Computed values

- Sr5Ta4O15 (P-3m1): M08-HX calculated energy gap 7.32 eV [measured: band gap = 4.51 eV (powder, optical absorption)]
- Ag3Al4(11-20) slab (R-3m, No. 166), 5.9 Å film: PBEsol calculated energy gap 0.00 eV
- AlGaPd(100) slab (I4mm, No. 107), 5.0 Å film: r2SCAN+D3(BJ)-ATM calculated energy gap 0.00 eV
- TiZn3(0001) slab (P63/mmc, No. 194), 6.4 Å film: HSE06 calculated energy gap 0.00 eV
- Co2IrRh (I-4m2, No. 119): PBEsol+DMFT calculated energy gap 0.00 eV
- NiRh3 (I4/mmm, No. 139): r²SCAN calculated energy gap 0.00 eV
- AlCrFeW (F-43m, No. 216): HSE06 calculated energy gap 0.00 eV
- C4VWZr2, (11-20)-oriented film, about 8 Å thick: HSE06 calculated energy gap 0.00 eV
- CrPS4 (chromium thiophosphate) (C2/m, No. 12), ultrathin sheet, 1 layer: HSE06 calculated energy gap 2.23 eV [measured: bulk CrPS4 (C2/m): optical gap = 1.4 eV (optical absorption edge)]
- VMoAs4 (Cm), (010) surface, 4.9 Å film: BEEF-vdW calculated energy gap 0.00 eV
- NaMnCl3 (R-3), (10-11) surface, 16.2 Å film: PBEsol+DMFT calculated energy gap 5.05 eV
- GeNbSc, (001)-oriented film, about 7 Å thick (on the ordered crystal's own axes), with La for the outermost Sc: BLYP calculated energy gap 0.00 eV
- weissbergite (thallium antimony sulfide), (001) surface, 11.2 Å film: v2-sregTM calculated energy gap 1.72 eV [measured: bulk TlSbS2 (P-1): band gap = 1.67 eV (direct)]
- Hf4GeSi (P4/mcc), (101) surface, 10.2 Å film: LDA calculated energy gap 0.00 eV
- LaYPo2 (P4/mmm): HSE06 calculated energy gap 0.00 eV
- ordered Ta0.125Nb0.875N (P-6m2, No. 187): OFR2 calculated energy gap 0.00 eV
- Pd3S8V2 (P-3m1, No. 164): HSE06+D3 calculated energy gap 2.08 eV
- ZrSnS4 (Cm), sheet, 1 layer: rVV10 calculated energy gap 0.25 eV
- In2SbTe(110) slab (P4/mmm, No. 123), 12.2 Å film: HSE06 calculated energy gap 0.00 eV
- ordered Ge0.5Si3.5C (P1, No. 1): HSE06 (remark: doubtful) calculated energy gap 0.36 eV
- NiPdPt2S8 (C2/m, No. 12): HSE06+D3 calculated energy gap 0.73 eV
- Pd5Ag4 (I4/mmm): HSEsol calculated energy gap 0.00 eV
- Cu3Sn(10-10) slab (P63/mmc, No. 194), 9.5 Å film: HSE06 calculated energy gap 0.00 eV [measured: bulk Cu3Sn (phase not stated): band gap = 0 eV (a metal, no gap)]
- Al5IrRh4 (P4/mmm, No. 123): TASK calculated energy gap 0.00 eV
- Mn3Pt(311) slab (Pm-3m, No. 221), 4.3 Å film: HSEsol calculated energy gap 0.00 eV [measured: bulk Mn3Pt (cubic L1_2, Pm-3m): band gap = 0 eV (metallic, no gap)]
- Al2Ru3Ti, (010)-oriented film, about 13 Å thick ({110} on the underlying cubic axes), with Ge for the outermost Al: PBEsol calculated energy gap 0.00 eV
- Se6TaZr2 (R-3, No. 148): HISS+SOC calculated energy gap 0.00 eV
- CaPb4S5(100) slab (Immm, No. 71), 8.3 Å film: PBEsol calculated energy gap 1.48 eV
- Hf3O (P6322, No. 182): HISS calculated energy gap 0.00 eV
- ordered In0.5Ga0.5S (P63mc, No. 186), ultrathin sheet, 1 layer: vdW-DF-cx calculated energy gap 2.07 eV
- BiPtS(001) slab (P213, No. 198), 6.3 Å film: LDA calculated energy gap 0.30 eV
- Au2Ni, (001)-oriented film, about 13 Å thick, with Pd for the outermost Au: HSE06 calculated energy gap 0.00 eV